[B3LYP] rock-salt MgS (space group Fm-3m): theoretical energy band gap = 4.3 eV
[PET-OMat-S (machine-learned potential)] HfWO5 (space group #31), (010)-plane biaxial strain: +2% (remark: doubtful): E_strain = 12.31 meV/atom, mean in-plane stress σ_∥ (positive = tensile) = 6.599 GPa
[HSE06] alpha-quartz silicon(IV) oxide (space group #154), uniaxially strained by -3% along [1-100]: theoretical energy band gap = 7.6 eV [experiment: unstrained SiO2 (α-quartz, P3121): band gap = 8.9 eV]
[r2SCAN+rVV10] MoSSe (space group #164): formation enthalpy = -0.9 eV per atom
[HSE06] ScAlN2 (space group #166), uniaxially strained by +2% along [11-20]: theoretical smallest valence-to-conduction band gap at the same k-point = 3.874 eV
[PBEsol] KO3Cl (space group R3m), on the lattice of KO3Br: hole conductivity effective mass (directional harmonic mean) = 4.411 m_0
[PBE+D3(BJ)] 1T-platinum ditelluride, lattice parameters set to VTe2 values: density of electronic states g(E) within roughly 0.2 eV on either side of the Fermi level = 0.670 states/eV per atom, free-carrier plasma energy averaged over all directions = 5.693 eV, intraband plasma energy for polarisation parallel to the basal plane = 5.692 eV, intraband plasma frequency ω_p (E ∥ c) = 5.695 eV, (ρλ)_avg over directions = 10.26 10⁻¹⁶ Ω m², basal-plane ρλ = 10.23 10⁻¹⁶ Ω m² [experiment: PtTe2 (P-3m1): plasma energy = 3.43 eV (in the basal plane, at 10 K, from infrared reflectivity, on a single crystal); unstrained PtTe2 (P-3m1): plasma energy = 3.43 eV (in the basal plane, 10 K, Drude-Lorentz fit to infrared conductivity)]
[r2SCAN+rVV10] MoNb (space group #123), lattice parameters set to MoNi values: mean magnitude of the group velocity on the Fermi surface = 5.134 10⁵ m/s
[LDA] ThO2 (space group Pnma): energy difference ΔE with respect to the fluorite structure = 135.9 meV/atom
[LDA] Nb2Se3Te, 2D form, biaxially strained in plane by +1%: theoretical energy band gap = 0.0 eV
[PET-OMat-S (machine-learned potential)] ZrNbTi2Si4 (space group #25), under 5 GPa: mean atomic volume = 15 Å3/atom
[SevenNet-0 (machine-learned potential)] Cr2WMoN4 (space group #25), (001)-plane biaxial strain: -1.5%: mean atomic volume = 9 Å3/atom
[rev-vdW-DF2] Ge2Si (space group #139): mean atomic volume = 19 Å3/atom
[LDA] MgZn2O3 (space group #36), under biaxial strain of +3% in the (001) plane, other dimensions fixed: electron effective mass m* = 0.22 m_0
[r2SCAN] zirconium disulphide (space group #14): formation enthalpy = -1.8 eV per atom [experiment: ZrS2 (P-3m1): formation enthalpy = -138 kcal/mol, or -1.99 eV/atom (298 K)]
[LAK] TaNbCN (space group #8): mean atomic volume = 11 Å3/atom
[PBE] Hg4SeTe3 (space group #215), uniaxially strained by -3.6% along [111] (remark: doubtful): maximum first-shell Se–neighbour separation r_max = 2.777 Å
[PBE] wurtzite magnesium telluride (space group #186): mean atomic volume = 34 Å3/atom [experiment: volume = 33.00 Å³/atom (diffraction)]
[optB88-vdW] ZrRh3B2 (space group #191) (remark: doubtful: it includes the strain energy of another functional's geometry): formation enthalpy = -0.6 eV per atom
[PBE] zhangpeishanite (BaFCl), (001)-plane biaxial strain: +1.6% (remark: without LO-TO splitting): maximum zone-center phonon frequency (no LO-TO splitting) = 264 1/cm
[HSE06@PBE] Ga5AlN6 (space group #156), under biaxial strain of -1.5% in the (0001) plane, other dimensions fixed: theoretical smallest valence-to-conduction band gap at the same k-point = 3.636 eV
[r2SCAN] Ba4PbSn5O15 (space group P4/mmm): formation enthalpy = -2.3 eV per atom
[MACE-MPA-0 (machine-learned potential)] ScInO3 (space group #221): bulk modulus = 121 GPa
[PBE] InGaSbBr (space group #156): theoretical energy band gap = 0.0 eV
[PBEsol] Co2PdNi2 (space group R-3m): unit cell dimension a = 2.541 Å, c = 30.68 Å, mass per unit volume = 9.922 g/cm3, avg. NN distance r_NN = 2.449 Å, shortest center-to-vertex distance in the Ni coordination polyhedron = 2.426 Å, maximum first-shell Ni–neighbour separation r_max = 2.541 Å
[r2SCANh] caesium nickel chloride (space group #194), uniaxially strained by -1.2% along [0001]: theoretical energy band gap = 3.6 eV [experiment: unstrained CsNiCl3 (P63/mmc): optical gap = 3.51 eV (powder, diffuse reflectance)]
[PBE+D3(BJ)] WMoS2Se2 (space group #187), under biaxial strain of -4.5% in the (0001) plane, other dimensions fixed (remark: without LO-TO splitting): maximum zone-center phonon frequency (no LO-TO splitting) = 446 1/cm
[WC] FeCoB2 (space group #26), (001)-plane biaxial strain: -3.6%: density of electronic states g(E) within roughly 0.2 eV on either side of the Fermi level = 0.538 states/eV per atom, DOS spin polarization near E_F = -54.98 %, maximum site-projected spin moment = 1.045 μ_B
[HSE06@PBE] rhombohedral boron nitride: theoretical smallest valence-to-conduction band gap at the same k-point = 6.124 eV [experiment: BN (hexagonal (layered), P63/mmc): smallest direct gap = 6.42 eV (film, 300 K, photocurrent excitation spectroscopy)]
[PBE] TiPdSi2 (space group #26): mean atomic volume = 15 Å3/atom
[PBEsol] EuGeN2 (space group #156), under uniaxial strain of +2.4% in the [1-100] direction, other dimensions fixed (remark: doubtful): density of electronic states g(E) within roughly 0.2 eV on either side of the Fermi level = 0.892 states/eV per atom, DOS spin polarization near E_F = 87.68 %
[MS2] Pb3Si5 (space group #21): density of electronic states g(E) within roughly 0.2 eV on either side of the Fermi level = 0.447 states/eV per atom